{"formula": "Cd₂SnCuO₄", "sg": "Imm2, No. 44", "xc": "MACE-MPA-0 (machine-learned potential)", "remark": "without LO-TO splitting", "maximum zone-center phonon frequency (no LO-TO splitting) [cm⁻¹]": 478}
{"formula": "carbon dioxide", "sg": "P4₂/mnm, No. 136", "xc": "PET-MAD-S 1.6+D3(BJ) (machine-learned potential)", "remark": "without LO-TO splitting", "maximum zone-center phonon frequency (no LO-TO splitting) [cm⁻¹]": 2276, "experiment": "CO2 (alpha-CO2 (cubic), Pa-3): highest zone-centre phonon = 2344 cm⁻¹ (film, 65 K, infrared transmission spectroscopy)"}